First-principles data

bcc Fe(110) (space group Im-3m, cubic), thickness t = 7.9 Å by DFT (PBE) -> magnetization M 2.34 Bohr magnetons per atom
Sc3Al2N5 (space group Immm) by WC (remark: doubtful: it includes the strain energy of another functional's geometry) -> ΔHf -1.97 eV/atom
CoO2Pd delafossite(11-20), thickness t = 4.3 Å by DFT (PBEsol) -> theoretical band-gap energy 0.00 eV [expt.: bulk CoO2Pd (R-3m): band gap 0 eV (a metal, no gap)]
Al4CO4 (space group Cmc21, orthorhombic) by DFT (r2SCAN) (remark: doubtful: it includes the strain energy of another functional's geometry) -> ΔHf -2.50 eV/atom [expt.: formation enthalpy -2303 kJ/mol (powder, 298.15 K, vapour pressure measurements)]
spinel Al2MgS4 by DFT (r2SCAN) -> orientationally averaged electronic relative permittivity εr,∞ 5.076
F6Rb2Si(110) (space group Fm-3m, cubic), thickness t = 9.1 Å by DFT (r2SCAN) -> electron affinity 0.89 eV
CoRh(11-20) (space group P-6m2, hexagonal), thickness t = 7.9 Å by SevenNet-l3i5 (machine-learned potential) -> specific surface energy 2.00 J/m²
GeSiSn (space group C2/m, monoclinic) by DFT (PBEsol) -> average DOS within approximately ±0.2 eV of the Fermi level 0.087 states/eV per atom
O6Pb2SSe (space group Pm, monoclinic) by DFT (PBEsol) -> hole effective mass (harmonic mean over directions) 1.891 m_e, Voigt–Reuss–Hill shear modulus 20.07 GPa, modulus of elasticity (Hill average) 53.71 GPa, maximum zone-centre phonon frequency ω_max of the modelled cell 897.6 cm⁻¹, ν (Hill average) 0.338, isotropic aggregate VP 3.458 km/s
NiPd(10-10) (space group P-3m1, trigonal), thickness t = 9.2 Å by DFT (LDA) -> vacuum work function 5.30 eV
As5O9Rb3 (space group P31m, trigonal) by r²SCAN0+D4 -> theoretical largest Eg near the Fermi energy 5.316 eV, theoretical energy of the lowest unoccupied state relative to the highest occupied state 5.316 eV
Ge2SiSn (space group R3m, rhombohedral), In_Sn, sublattice concentration 1/7 by RPBE -> average DOS within approximately ±0.4 eV of the Fermi level 0.118 states/eV per atom
Al4Cu(010) (space group Immm, orthorhombic), thickness t = 7.7 Å by DFT (LDA) (remark: doubtful) -> average DOS within approximately ±0.2 eV of the Fermi level 0.382 states/eV per atom
CGeSn2(100) (space group Pmn21, orthorhombic), thickness t = 3.9 Å by CHGNet 0.3.0 (machine-learned potential) -> specific surface energy 0.58 J/m²
Cs2Se2Te (space group Cmc21, orthorhombic) by PBE0@PBE -> theoretical band-gap energy 2.06 eV
CdPbSeTe(11-20) (space group R3m, rhombohedral), thickness t = 6.5 Å by DFT (PBE) -> ionization potential (IP) 4.96 eV
Na3S3SbSe (space group R3m, rhombohedral) by DFT (r2SCAN) -> static dielectric constant ε0 13.4
α-Li3N(10-10), thickness t = 18.8 Å by DFT (r2SCAN) (remark: doubtful: the cell may not be fully relaxed) -> theoretical lowest direct band-gap energy E_dir 1.410 eV
FeB-type LaSi (space group Pnma), (010) surface, 4.0 Å film by DFT (PBEsol) -> ionization potential (IP) 2.65 eV
KNa4Cl5 (space group C2/m), Cd substituting for Na (site 1 of 2), 1 in 12 by DFT (r2SCAN) -> ΔE_sub 3.48 eV
β-PbO (space group Pbcm), sheet, 1 layer by HSE03 -> ionization potential (IP) 5.32 eV
O4TiW(100) (space group I-4m2, tetragonal), thickness t = 7.7 Å by WC -> vacuum work function 3.80 eV
CNNb2 (space group R-3m, rhombohedral) by DFT (PBEsol) -> a-axis lattice constant 3.128 angstrom, c 15.33 angstrom
K, (001)-oriented film, approx. thickness 8 Å, Cs instead of the outermost K by DFT (PBEsol) -> vacuum work function 2.00 eV
CNZr2(11-20) (space group R-3m, rhombohedral), thickness t = 6.5 Å by DFT (PBEsol) -> theoretical band-gap energy 0.00 eV
orthorhombic InS(001) (space group Pnnm, orthorhombic), thickness t = 3.9 Å by DFT (LDA) -> ionization potential (IP) 5.61 eV
C2SiTa(11-20) (space group P3m1, trigonal), thickness t = 6.4 Å by DFT (PBEsol) -> average distance from each atom to its closest neighbor 1.890 angstrom, film thickness measured between the outermost atomic centers 4.937 angstrom, closest atom–atom distance 1.803 angstrom
Ag2O (space group P42/nnm, tetragonal), Pt_Ag, biaxial ε∥ = -0.8% on (001), doping level 1/16 by DFT (PBE) (remark: doubtful: it relaxed to a cell whose proportions differ from the given one's by over 8%) -> theoretical energy of the lowest unoccupied state relative to the highest occupied state 0.000 eV
PtTe (space group R-3m, rhombohedral), nanosheet, layer count 3 by DFT (r2SCAN) -> average DOS within approximately ±0.2 eV of the Fermi level 0.454 states/eV per atom
AgSc, (110)-oriented film, approx. thickness 10 Å, La instead of the outermost Sc by DFT (PBE) -> average DOS within approximately ±0.2 eV of the Fermi level 1.161 states/eV per atom
CdHgS2(11-20) (space group P3m1, trigonal), thickness t = 6.2 Å by HSE06@PBE -> theoretical lowest direct band-gap energy E_dir 2.548 eV
S2ScSe2V (space group P3m1, trigonal), neutral S_Se (next to 3 Sc), 24-atom host supercell, chemical potentials taken from the elemental phases by DFT (LDA) (remark: doubtful: it includes the strain energy of another functional's geometry) -> defect formation enthalpy ΔHf -0.07 eV